DFT results

ordered ZrAs$_{1.5}$P$_{0.5}$ (space group Pm), neutral missing arsenic atom (site 5 of 6), supercell size: 24 atoms | DFT (r2SCAN) | density of states N(E) averaged over approximately E$_F$ ± 0.4 eV 0.285 states/eV per atom
SrCu$_2$O$_3$ (space group Cmmm) | MACE-MPA-0 (machine-learned potential) | formation enthalpy -1.5 eV atom⁻¹
C11b HfPd$_2$, at a (001) biaxial strain of +2.4% | PBE+SOC | density of states N(E) averaged over approximately E$_F$ ± 0.4 eV 0.555 states/eV per atom
WMoO6 (space group P4mm), Nb substituting for W, 1 in 4 | PBE+U | calculated max. energy gap near E$_F$ 0.375 eV | calculated occupied-unoccupied gap 0.000 eV
theta-tantalum nitride (space group P$\bar{6}$m2), neutral missing nitrogen atom, 36-atom supercell at -1% (0001) epitaxial strain | DFT (PBEsol) | mean outward relaxation of the nearest neighbours around the defect 0.006 Å | largest displacement of a host atom 0.012 Å
WGeSi (space group I4mm) | DFT (PBEsol) | density of states N(E) averaged over approximately E$_F$ ± 0.2 eV 0.161 states/eV per atom | Fermi-surface average of v$_F$ 4.921 10⁵ m/s
CsKAgInCl6 (space group F-43m) | PET-OMAD-S (machine-learned potential) | largest normal-mode wavenumber at the simulation cell's Brillouin-zone center 280.3 cm^-1
WReO6 (space group P4/mmm), neutral O vacancy (next to 2 Re), 32-atom cell | DFT (PBEsol) | density of states N(E) averaged over approximately E$_F$ ± 0.4 eV 0.263 states/eV per atom
Na$_2$Ga$_2$Se$_3$ (space group C2/m) | DFT (PBE) | length of lattice vector a 6.962 Å | b-axis length 12.06 Å | unit-cell parameter c 8.730 Å
Ta3Nb3W2 (space group Pmmm) | PET-OMat-S (machine-learned potential) | v$_t$ (polycrystal) 1.518 km s⁻¹ | Debye temperature derived from elastic moduli 197.2 K
(001)-oriented CaC2-type lanthanum dicarbide surface, 16.3 Å slab | DFT (PBEsol) | E$_{surf}$ 0.9 J m-2
LiBGeO$_4$ (space group I$\bar{4}$) | DFT (PBEsol) | V/N 10 Å3/atom [experiment: volume = 9.99 Å³/atom (diffraction)]
(11$\bar{2}$0)-oriented vanadium nitride surface (space group P6$_3$mc), 5.9 Å slab | PET-OMat-S (machine-learned potential) | E$_{surf}$ 1.3 J m-2
In$_3$AlP$_2$As$_2$ (space group R3m), neutral aluminum on the arsenic site (next to 1 Al and 3 In), 32-atom host supercell, chemical potentials taken from the elemental phases | DFT (PBE) (remark: doubtful) | E$_{form}$ 2.3 eV
(100)-oriented In$_3$GaTe$_2$Se$_2$ surface (space group C2), 12.2 Å slab | hybrid DFT (HSE06) (remark: doubtful: the cells may differ in a second way, such as a distortion that only some of them made, so their differences needn't come from the stated change) | ionization energy 5.3 eV
ordered Al$_{0.75}$Ga$_{0.25}$As (space group Pm$\bar{3}$m) | PET-OMAD-S (machine-learned potential) | Voigt–Reuss–Hill shear modulus 28.54 GPa | Young's modulus (Voigt–Reuss–Hill average) 76.86 GPa | E$_{mix}$ (ref. AlAs and GaAs, both Fm$\bar{3}$m) 1.451 meV/atom
HfZrSeS$_3$, two-dimensional structure | HSE06@PBE | electron affinity χ 4.9 eV
(111)-oriented vacancy-ordered double perovskite rubidium hexachlorotellurate surface, 18.3 Å slab | DFT (LDA) | electron affinity χ 3.7 eV
HfZr2CN2 (space group Immm) | PET-MAD-S 1.6 (machine-learned potential) | compression modulus 205 GPa
LiCuPO$_4$ (space group P$\bar{1}$), substitutional fluorine impurity at the oxygen site (site 3 of 8), substituted fraction x = 1/16 | PBEsol+U | net magnetic moment of the simulation cell (spin only) 3 μ_B | maximum site-projected spin moment 0.619 μ_B
(111)-oriented pyrite-type palladium diantimonide surface, 7.5 Å slab | DFT (PBE) (remark: doubtful: it includes the strain energy of another functional's geometry) | E$_{surf}$ 0.9 J m-2
Nb$_8$CN$_5$ (space group C222) | DFT (PBEsol) | density of states N(E) averaged over approximately E$_F$ ± 0.4 eV 0.417 states/eV per atom
In2GaP3 (space group P3m1), neutral P vacancy (site 6 of 6), 36-atom cell | DFT (r2SCAN) | mean outward relaxation of the nearest neighbours around the defect -0.057 Å | largest displacement of a host atom 0.612 Å
ordered Cd$_{0.5}$Zn$_{0.5}$Te (space group P3m1), at a (0001) biaxial strain of -0.5% | DFT (PBE) | calculated max. energy gap near E$_F$ 0.614 eV | calculated occupied-unoccupied gap 0.614 eV
(110)-oriented ordered Ge$_{0.5}$Si$_{0.5}$O$_2$ surface (space group I4$_1$md), 8.6 Å slab | r²SCAN+rVV10 | ionization energy 8.9 eV
Na$_2$LiSbO$_4$ (space group P$\bar{6}$m2), neutral missing oxygen atom (next to 1 Sb), -1% biaxial epitaxial strain on (0001) (ordered-phase indexing), 32-atom simulation cell | DFT (PBE) | calculated max. energy gap near E$_F$ 0.638 eV | calculated occupied-unoccupied gap 0.125 eV
Co, (0001) film, about 12 Å thick, with Pd for the outermost Co | DFT (PBE) | calculated energy band gap 0.0 eV
SnSi (space group Pmma), (100) surface, 8.4 Å film, hydrogen-capped | DFT (PBE) | ionization energy 4.6 eV
HfO2 (space group P42/nmc), (100) surface, 10.8 Å film | DFT (r2SCAN) | ionization energy 6.1 eV
1T-hafnium disulfide, two-dimensional structure, 2-layer | GLLB-SC | calculated E$_g$^dir 3.105 eV
PdZnAl4 (space group I222), neutral Pd vacancy, under -1.2% of biaxial strain in the (100) plane, 24-atom cell, from the pure elements | DFT (PBE) | E$_{form}$ 2.1 eV
CoCu (space group P$\bar{6}$m2) | SevenNet-l3i5 (machine-learned potential) | formation enthalpy 0.1 eV atom⁻¹